Calculations on O$_{8}$Si$_{3}$Ti [I-42d] (I-4 configuration) with PBEsol yield a calculated E$_{gap}$ of 4.25 eV.
With PBEsol, we obtain for GeO$_{4}$Ti [Cmmm] a calculated E$_{gap}$ of 1.21 eV.
Calculations on ordered MgGe$_{0.5}$Si$_{0.5}$N$_{2}$ [Pc] with PBEsol yield a calculated E$_{gap}$ of 3.39 eV.
With PBE, we obtain for As$_{2}$BaCoFe [I-4m2] (biaxially strained by -1% in the (001) plane) a calculated E$_{gap}$ of 0.00 eV.
Calculations on 8H-ZnS [P63mc] with GLLB-SC yield a calculated E$_{gap}$ of 3.76 eV. Experiment gives ZnS (P63mc) a band gap of 3.83 eV (8H).
Calculations on Au$_{5}$PdSn$_{6}$ [P-3m1] with vdW-DF yield a calculated E$_{gap}$ of 0.00 eV.
With HSE03, we obtain for GeMgO$_{8}$V$_{2}$ [Amm2] a calculated E$_{gap}$ of 1.90 eV.
With LDA, we obtain for NbP [I4$_{1}$md] (uniaxial [001] strain of -2%) a calculated E$_{gap}$ of 0.00 eV. In experiments on unstrained NbP (I41md), the band gap is 0 eV (a metal, no gap).